DFT results

## Ti₂Cu₃Ga [P4/mmm]
r2SCAN+SOC results
max. atomic spin moment ms: 0.585 μB
largest orbital moment magnitude on any atom: 0.004 μB

## CaZn₇O₈ [P3m1], +0.75% biaxial strain in the (10-10) plane
r2SCAN meta-GGA results
total (electronic + ionic) dielectric constant: 9

## LiTl₂AlF₆ [Fm-3m]
WC results
lowest Γ-point phonon frequency excluding acoustic modes (imaginary reported as negative): 60.34 cm^-1

## HgTe [F-43m]
HSE06 hybrid DFT results
remark: without LO-TO splitting
highest Γ-point phonon frequency: 104 cm^-1
lab value: HgTe (zinc blende, F-43m): highest zone-centre phonon = 116 cm⁻¹ (film, 1.5 K, resonant Raman scattering)

## LaSc₂H₃At₆ [Cm]
BEEF-vdW results
formation energy per atom: -1.0 eV per atom

## rock-salt manganese selenide
TPSS results
remark: not the ground state
magnetic moment: 2.4 μB per atom

## Ca₂MgS₃ [P-3m1]
DFT-LDA results
formation energy per atom: -2.1 eV per atom

## NbNi₅ [F-43m]
r2SCAN meta-GGA results
lowest Γ-point phonon frequency excluding acoustic modes (imaginary reported as negative): 103.3 cm^-1

## TaPd₂Al [P4/mmm], +2% biaxial strain in the (001) plane, other dimensions held
DFT-LDA results
N(E) within ~0.2 eV of EF: 0.623 states/eV per atom
average vF: 5.265 10⁵ m/s
total energy per atom referenced to zero strain: 15.52 meV atom⁻¹
direction-averaged in-plane stress σip (positive for tension): 8.137 GPa

## CsSc₂F₇ [Cmmm]
HSE06+BSE results
lowest direct exciton binding energy: 2.113 eV
lowest optically allowed excitonic transition energy: 6.266 eV
RI at 589 nm (incl. excitons): 1.659

## Ba₂As [I4/mmm], +1.5% biaxial strain in the (100) plane
HSE06 hybrid DFT results
atomic volume: 39 A^3/atom
lab value: unstrained Ba2As (I4/mmm): volume = 38.07 Å³/atom (diffraction)

## Ag₂CdGeS₄ [I-42m], +1% uniaxial strain along [100]
DFT (PBEsol) results
calculated band gap: 0.4 eV
lab value: unstrained Ag2CdGeS4 (orthorhombic, Pna2_1, Pna21): band gap = 2.32 eV

## AgZrSe₂ [P-3m1]
DFT (PBEsol) results
atomic volume: 21 A^3/atom

## BaPbLu₄O₈ [Amm2]
DD-PBE0+SOC results
calculated direct gap Eg,dir: 4.478 eV

## ZnSiPSb [I2₁2₁2₁]
DFT (PBEsol) results
direction-averaged hole mass mh (harmonic mean): 0.160 m_0
isotropic shear modulus μ (Hill approximation): 39.92 GPa
E_VRH: 100.7 GPa
ω_max(Γ) of the simulation cell: 422.0 cm^-1
νH: 0.261
polycrystalline longitudinal elastic wave velocity vl: 5.224 km/s

## L12 Pd₃Ag
HSE06 hybrid DFT results
remark: doubtful
average vF: 3.972 10⁵ m/s

## Y2AgSi [Amm2]
DFT (PBEsol) results
formation energy per atom: -0.6 eV per atom

## RbKAuAs [Ama2]
HSEsol+SOC results
lowest Γ-point phonon frequency excluding acoustic modes (imaginary reported as negative): 46.22 cm^-1

## Sc2Te3 [C2/c]
DFT (PBEsol) results
remark: without LO-TO splitting
highest Γ-point phonon frequency: 253 cm^-1

## HgHCl [P1]
optB88-vdW results
conduction-band effective mass: 0.66 m_0

## Ga₂S₂Te [Cc], -3% uniaxial strain along [100]
r2SCAN meta-GGA results
total energy per atom referenced to zero strain: 4.180 meV atom⁻¹
σ (uniaxial, tension positive): -1.757 GPa

## calcium trisulfide (CaS₃) [Aea2], -0.75% biaxial strain in the (001) plane
DFT (PBEsol) results
atomic volume: 21 A^3/atom

## ZnCdSSe [Cm], at 1 GPa
GW (G₀W₀@HSE06) results
calculated band gap: 2.6 eV
lab value: Cd0.5Zn0.5S0.5Se0.5 (wurtzite, P63mc): band gap = 2.43 eV (film, 300 K, optical transmission)

## TiAuIn [F-43m]
SCAN results
atomic volume: 20 A^3/atom

## nickel disilicide (NiSi₂) [Fm-3m]
r2SCAN+rVV10 results
atomic volume: 13 A^3/atom
lab value: volume = 13.17 Å³/atom (diffraction)

## LaAlSn₂ [P-3m1]
HSE06 hybrid DFT results
remark: without LO-TO splitting
highest Γ-point phonon frequency: 254 cm^-1

## Sr2GeO4 [I4/mmm], +1.5% biaxial strain in the (001) plane
HSE06 hybrid DFT results
calculated band gap: 4.4 eV

## MgCdSe₂ [P2₁/m]
DFT (PBEsol) results
calculated direct gap Eg,dir: 0.890 eV

## ZnPb₄S₂Te₃ [R3m]
DFT (PBEsol) results
remark: doubtful: the gap is so narrow that the bands may be inverted
direction-averaged hole mass mh (harmonic mean): 0.755 m_0

## Sn₄SSe₂Te [P4/mmm]
HSE06 hybrid DFT results
calculated band gap: 0.0 eV

## Ti2W3 [R-3m], +3% biaxial strain in the (0001) plane
DFT-LDA results
atomic volume: 16 A^3/atom

## gold(III) bromide (AuBr₃) [P-1], at 3 GPa
r2SCAN+D3(BJ) results
remark: without LO-TO splitting
highest Γ-point phonon frequency: 255 cm^-1